Calculated properties

We ran HSE06 on BaGeS2O8 (space group R-3m, No. 166) and found that its a-axis length is 5.393 angstrom, its c lattice constant is 18.71 angstrom, its density is 4.249 g/cm³ and its average distance from each atom to its closest neighbor is 1.654 angstrom. When A15 V3Pt (space group Pm-3n, No. 223) is calculated with r2SCAN, the a-axis length is 4.783 angstrom, the density is 10.56 g/cm³ and the average distance from each atom to its closest neighbor is 2.462 angstrom. As measured, it has a = 4.808 Å (cubic). We ran HSE06+D3 on C7H6N2 (space group P21) (at 1 GPa) and found that its a-axis length is 7.288 angstrom, its unit-cell parameter b is 5.579 angstrom, its c lattice constant is 7.533 angstrom, its density is 1.468 g/cm³, its average distance from each atom to its closest neighbor is 1.129 angstrom and its minimum first-shell distance around N is 1.027 angstrom. When Sr4Sn3Si (space group Pmm2) (-3% uniaxial strain along [001]) is calculated with r2SCAN, the a-axis length is 4.461 angstrom, the unit-cell parameter b is 5.064 angstrom, the c lattice constant is 11.54 angstrom, the density is 4.680 g/cm³, the average distance from each atom to its closest neighbor is 3.085 angstrom and the minimum first-shell distance around Si is 2.776 angstrom. When PtAuNiGa (space group P4/nmm, No. 129) is calculated with PBEsol, the a-axis length is 3.934 angstrom, the c lattice constant is 7.283 angstrom, the density is 15.34 g/cm³ and the average distance from each atom to its closest neighbor is 2.646 angstrom. When Sr3MnN3 (space group P63/m, No. 176) (non-spin-polarized) is calculated with r2SCAN, the a-axis length is 7.698 angstrom, the c lattice constant is 5.227 angstrom, the density is 4.455 g/cm³ and the average distance from each atom to its closest neighbor is 2.119 angstrom. Experiment gives Sr3MnN3 (P63/m) a = 7.642 Å. When InCuO (space group Cmme, No. 67) is calculated with PBEsol, the a-axis length is 5.946 angstrom, the unit-cell parameter b is 8.509 angstrom, the c lattice constant is 4.038 angstrom, the density is 6.319 g/cm³ and the average distance from each atom to its closest neighbor is 1.992 angstrom. We ran r2SCAN on LaZnHfAs3 (space group P21/m, No. 11) (uniaxial strain ε = -1.2% along [001]) and found that its a-axis length is 8.102 angstrom, its unit-cell parameter b is 3.972 angstrom, its c lattice constant is 8.822 angstrom, its density is 7.356 g/cm³, its average distance from each atom to its closest neighbor is 2.634 angstrom and its minimum first-shell distance around La is 3.023 angstrom. We ran HSE06 on Sr2ZnO2Cl2 (space group C2/m) and found that its a-axis length is 11.50 angstrom, its unit-cell parameter b is 3.946 angstrom, its c lattice constant is 7.490 angstrom, its density is 3.932 g/cm³, its average distance from each atom to its closest neighbor is 2.342 angstrom and its conventional unit cell angle β is 121.4 °. When h-TiAl2 is calculated with r2SCAN, the a-axis length is 3.914 angstrom, the unit-cell parameter b is 12.08 angstrom, the c lattice constant is 3.990 angstrom, the density is 3.587 g/cm³, the average distance from each atom to its closest neighbor is 2.720 angstrom and the minimum first-shell distance around Ti is 2.720 angstrom. When it is measured, a = 3.959, b = 12.094, c = 4.032 Å (diffraction, on the paper's own axes). When TiAl2 (I41/amd) is measured, the density is 3.512 g/cm³ (X-ray density). We ran r2SCAN on Ag7Cu3 (space group C2/m, No. 12) (12 GPa) and found that its a-axis length is 9.309 angstrom, its unit-cell parameter b is 2.811 angstrom, its c lattice constant is 11.04 angstrom, its density is 10.97 g/cm³, its average distance from each atom to its closest neighbor is 2.610 angstrom and its minimum first-shell distance around Ag is 2.548 angstrom. We ran r2SCAN on CaCoRuGe2 (space group I-4m2) (+1.6% uniaxial strain along [001]) and found that its a-axis length is 4.077 angstrom, its c lattice constant is 10.37 angstrom, its density is 6.654 g/cm³, its average distance from each atom to its closest neighbor is 2.540 angstrom, its minimum first-shell distance around Ca is 3.191 angstrom and its longest Ca–X distance (X = first-shell neighbor) is 3.298 angstrom. We ran r2SCAN on Al2GaP2As (space group I4mm, No. 107) and found that its a-axis length is 3.630 angstrom, its c lattice constant is 15.47 angstrom, its density is 4.243 g/cm³, its average distance from each atom to its closest neighbor is 2.534 angstrom, its minimum first-shell distance around P is 2.494 angstrom and its longest P–X distance (X = first-shell neighbor) is 2.572 angstrom. When InAl3P3Sb (space group Pmm2) (+2% uniaxial strain along [001]) is calculated with r2SCAN, the a-axis length is 4.038 angstrom, the unit-cell parameter b is 4.039 angstrom, the c lattice constant is 11.74 angstrom, the density is 3.558 g/cm³, the average distance from each atom to its closest neighbor is 2.454 angstrom and the minimum first-shell distance around Al is 2.403 angstrom. We ran r2SCAN on CdAlSbS (space group R3m, No. 160) and found that its a-axis length is 4.288 angstrom, its c lattice constant is 20.66 angstrom, its density is 4.440 g/cm³ and its average distance from each atom to its closest neighbor is 2.463 angstrom. We ran r2SCAN+D3(BJ) on Ge3S4Te2 (space group P3m1, No. 156) (+0.5% equibiaxial strain in (0001)) and found that its a-axis length is 3.472 angstrom, its density is 4.964 g/cm³, its average distance from each atom to its closest neighbor is 2.537 angstrom, its minimum first-shell distance around S is 2.398 angstrom, its longest S–X distance (X = first-shell neighbor) is 2.431 angstrom and its relative change in the (0001) interplanar spacing is -0.328 %. When NaSrCoH6 (space group F-43m, No. 216) is calculated with HSE06, the a-axis length is 7.236 angstrom, the density is 3.079 g/cm³ and the average distance from each atom to its closest neighbor is 1.770 angstrom. We ran PBE on Sc2Fe3CoSi4 (space group Pma2, No. 28) and found that its a-axis length is 5.013 angstrom, its unit-cell parameter b is 7.018 angstrom and its c lattice constant is 7.430 angstrom. When CSe2 (space group Cmce, No. 64) is calculated with r2SCAN+rVV10, the a-axis length is 6.565 angstrom, the unit-cell parameter b is 5.804 angstrom, the density is 3.319 g/cm³, the average distance from each atom to its closest neighbor is 1.697 angstrom and the shortest interatomic distance involving C is 1.697 angstrom. When YLuN2 (space group P-3m1, No. 164) is calculated with HSE06, the a-axis length is 3.411 angstrom, the c lattice constant is 16.71 angstrom, the density is 8.635 g/cm³, the average distance from each atom to its closest neighbor is 2.410 angstrom, the minimum first-shell distance around Y is 2.424 angstrom and the longest Y–X distance (X = first-shell neighbor) is 2.426 angstrom. We ran r2SCAN on brookite TiO2 (space group Pbca, No. 61) and found that its a-axis length is 5.150 angstrom, its unit-cell parameter b is 9.195 angstrom, its c lattice constant is 5.459 angstrom, its density is 4.104 g/cm³ and its average distance from each atom to its closest neighbor is 1.889 angstrom. Experiment gives it a = 5.138 Å (single crystal, 298 K, single-crystal X-ray diffraction, on the paper's own axes) and a density of 4.1 g/cm³ (brookite). When Yb2PdPtSb2 (space group P-4m2, No. 115) is calculated with PBEsol, the a-axis length is 4.609 angstrom, the c lattice constant is 6.517 angstrom and the density is 10.69 g/cm³. When ZrW2AlC2 (space group P63/mmc, No. 194) is calculated with r2SCAN, the a-axis length is 3.083 angstrom, the c lattice constant is 19.07 angstrom, the density is 10.79 g/cm³ and the average distance from each atom to its closest neighbor is 2.270 angstrom. When SrMnP (space group P4/nmm, No. 129) (4.5 GPa) is calculated with PBEsol, the a-axis length is 3.700 angstrom, the c lattice constant is 8.566 angstrom, the density is 4.915 g/cm³ and the average distance from each atom to its closest neighbor is 2.497 angstrom. We ran r2SCAN+rVV10 on Ga2B2N3As (space group P3m1) (at 2 GPa) and found that its a-axis length is 2.619 angstrom, its c lattice constant is 16.21 angstrom, its density is 4.797 g/cm³, its average distance from each atom to its closest neighbor is 1.869 angstrom, its minimum first-shell distance around As is 1.919 angstrom and its longest As–X distance (X = first-shell neighbor) is 1.919 angstrom. When VGe2 (space group P6222) is calculated with r2SCAN, the a-axis length is 4.778 angstrom, the c lattice constant is 6.563 angstrom, the density is 7.534 g/cm³ and the average distance from each atom to its closest neighbor is 2.584 angstrom. Experimentally, VGe2 (P6222) has a = 4.806, c = 6.634 Å (C40 (CrSi2 type), metastable, synthesized at high pressure, X-ray powder diffraction). We ran r2SCAN on Ba3GeAlSn2 (space group Imm2, No. 44) (uniaxial strain ε = -1.5% along [100]) and found that its a-axis length is 4.512 angstrom, its unit-cell parameter b is 5.253 angstrom, its c lattice constant is 20.54 angstrom, its density is 5.110 g/cm³, its average distance from each atom to its closest neighbor is 3.042 angstrom and its minimum first-shell distance around Al is 2.505 angstrom. When Ta5CoRu5Pt (space group Imm2, No. 44) is calculated with r2SCAN, the a-axis length is 4.276 angstrom, the unit-cell parameter b is 12.79 angstrom, the c lattice constant is 6.682 angstrom, the density is 15.13 g/cm³, the average distance from each atom to its closest neighbor is 2.622 angstrom and the minimum first-shell distance around Ru is 2.626 angstrom. We ran r2SCAN on TaTiCo2 (space group P4/mmm, No. 123) (uniaxial strain ε = -4.5% along [001]) and found that its a-axis length is 4.433 angstrom, its c lattice constant is 2.706 angstrom, its density is 10.83 g/cm³, its average distance from each atom to its closest neighbor is 2.597 angstrom, its minimum first-shell distance around Ta is 2.597 angstrom and its longest Ta–X distance (X = first-shell neighbor) is 3.134 angstrom. When Al3In3P2N3Sb (space group Pmm2, No. 25) (-0.5% equibiaxial strain in (100)) is calculated with r2SCAN, the a-axis length is 3.940 angstrom, the unit-cell parameter b is 10.33 angstrom, the c lattice constant is 5.373 angstrom, the density is 4.944 g/cm³, the average distance from each atom to its closest neighbor is 2.144 angstrom and the minimum first-shell distance around Sb is 2.566 angstrom. When Sr2SiS4 (space group P21/m) is calculated with HSE06, the a-axis length is 6.614 angstrom, the unit-cell parameter b is 6.656 angstrom, the c lattice constant is 8.264 angstrom, the density is 3.185 g/cm³, the average distance from each atom to its closest neighbor is 2.366 angstrom and the conventional unit cell angle β is 108.1 °. When it is measured, the density is 3.18 g/cm³ (monoclinic, direct density measurement). We ran PBEsol on Ag12Zn3Sn (space group P4/mmm, No. 123) and found that its a-axis length is 4.147 angstrom, its c lattice constant is 15.28 angstrom, its density is 10.17 g/cm³ and its average distance from each atom to its closest neighbor is 2.800 angstrom.